DFT results

According to r²SCAN, BeCu2S4Si in I-42m has a calculated electronic band gap of 1.9 eV.

According to HSE, NbRh2Pd in P4/mmm has a volume per atom of 14 Å³ per atom.

According to GGA-PBEsol, Rb2PdF2Br2 in Pmm2 has a Debye temperature from elastic constants of 151.1 K.

According to PET-OMat-S (machine-learned potential), CuRh2Sn in Fm-3m (in the Rh2CuGe lattice) has a min. optical phonon freq. at Γ (imag. as negative) of 208.2 cm^-1.

According to HSE03, L10 FeNi in P4/mmm ((110)-plane biaxial strain: +1.5%, cell clamped out of plane) has a magnetic moment per atom of 2.0 Bohr magnetons per atom. In experiments on unstrained Fe0.5Ni0.5 (alloy, Fm-3m), the saturation moment per atom is 1.69 μB (experimental value quoted from Swartzendruber et al.).

According to AM05, NbSiTa2 in Ama2 has a volume per atom of 16 Å³ per atom.

According to r²SCAN, F6NiZr in R-3 (remark: without LO-TO splitting) has a highest optical phonon frequency at Γ of 665 cm^-1.

At the r²SCAN level, MgPt2SrZn in I-4m2 shows a formation enthalpy of -0.8 eV per atom.

According to MS1, Ca2GeS3 in P-3m1 has a formation enthalpy of -1.5 eV per atom.

At the GGA-PBEsol level, KNaS in P4/nmm shows a hole effective mass (harmonic mean over directions) of 2.593 m₀, a G_Hill of 12.71 GPa, an aggregate Young's modulus Y (VRH) of 32.38 GPa, a VRH Poisson's ratio of 0.274 and a longitudinal sound velocity vl (polycrystalline) of 4.641 km/s.

At the r²SCAN level, Be2MgS2Se2Zn in P2 shows a volume per atom of 19 Å³ per atom.

At the r²SCAN level, LiRbSe2Zn in I-4m2 shows an electron band mass of 0.22 m₀.

At the HSE level, chalcopyrite InLiTe2 in I-42d shows a calculated electronic band gap of 2.3 eV. In the lab, it shows a band gap of 1.46 eV (chalcopyrite).

According to PBE0+SOC, Ba3BeN2O in P4/mmm has a calculated electronic band gap of 2.1 eV.

At the r²SCAN level, Ag3Br5Na2 in C2/m shows a min. optical phonon freq. at Γ (imag. as negative) of 37.96 cm^-1, a mean electronic dielectric constant ε∞ of 4.026 and a directionally averaged long-wavelength refractive index of 2.006.

At the HSE06+D3(BJ) level, Mo2S2SeTe in Cm ((100) plane strained biaxially by +2%) shows a min. optical phonon freq. at Γ (imag. as negative) of 110.8 cm^-1.

According to HSE, Bi3Br2ISr6 in C2/m ((001)-plane biaxial strain: +4.5%, cell clamped out of plane) has a calculated direct gap Eg,dir of 1.345 eV, an E(ε) − E(0) of 27.36 meV/atom and an average in-plane stress (tensile positive) of 2.258 GPa.

At the r²SCAN level, AsCuNa2Se4 in I-42m shows a formation enthalpy of -0.5 eV per atom.

At the r²SCAN level, Cd4MgSe3Te2 in R3m shows a volume per atom of 31 Å³ per atom.

At the HSE12s level, Au2BaGaGe in F222 shows a calculated electronic band gap of 0.0 eV.

At the r²SCAN level, AgNaRb2Se4Ti in C222 (under an applied pressure of 4 GPa) shows a calculated direct gap Eg,dir of 1.489 eV.

At the PET-OMat-S (machine-learned potential) level, Ir2Cu2Pt in C2/m (remark: without LO-TO splitting) shows a highest optical phonon frequency at Γ of 233 cm^-1.

At the HISS level, monoclinic AlNbO4 in C2/m shows a calculated direct gap Eg,dir of 6.177 eV.

At the HSE level, BaBi2Hf in R-3m ((0001)-plane biaxial strain: +2%, cell clamped out of plane) shows a DOS near EF (about ±0.2 eV) of 0.145 states/eV per atom, an E(ε) − E(0) of 8.628 meV/atom and an average in-plane stress (tensile positive) of 1.946 GPa.